Calculated properties

Compound  Symmetry  Functional  Mean atomic volume [A^3/atom]  measured
manganese fluoride (Mn₃F₈)  P2₁/c, No. 14  r2SCAN+U+rVV10  13.0  -
strontium iron silicide (SrFe₂Si₂)  I4/mmm, No. 139  DFT (r2SCAN)  17.8  -
rubidium silver niobium sulfide (Rb₂AgNbS₄)  Fddd, No. 70  DFT (r2SCAN)  30.2  volume = 29.60 Å³/atom (diffraction)
Heusler Ni₂TiGa  -  DFT (r2SCAN)  12.4  volume = 12.71 Å³/atom (diffraction)
calcium tantalum molybdenum oxide (Ca₂TaMoO₆)  P2₁/m, No. 11  r2SCAN+U  12.3  -
rubidium copper tantalum sulfide (Rb₂CuTaS₄)  Fddd, No. 70  HSEsol  27.9  volume = 28.19 Å³/atom (diffraction)
Na2GeO3  Cmc21  DFT (r2SCAN)  13.8  volume = 13.78 Å³/atom (diffraction)
sodium cobalt oxide (Na₂CoO₃)  Fddd, No. 70  r2SCAN+U  9.9  -
Cr-Ga compound Cr₂Ga₃  P4/m, No. 83  DFT (r2SCAN)  14.8  -
K2FeIO6  R-3m  r2SCAN+U  13.4  -
Zr2TiB6  P6/mmm  DFT (r2SCAN)  9.7  -
B2 MgAu  Pm-3m  DFT (r2SCAN)  17.5  volume = 17.48 Å³/atom (diffraction)
LuYNi2  Pmc21  DFT (r2SCAN)  19.2  -
Lu-Cu-Al compound LuCuAl  P6̄2m, No. 189  DFT (r2SCAN)  17.9  -
Y₃BiO₄Cl₄  R3m, No. 160  r2SCAN+rVV10  19.6  -
IrTeI  P4₂/mmc, No. 131  r2SCAN+rVV10  28.7  -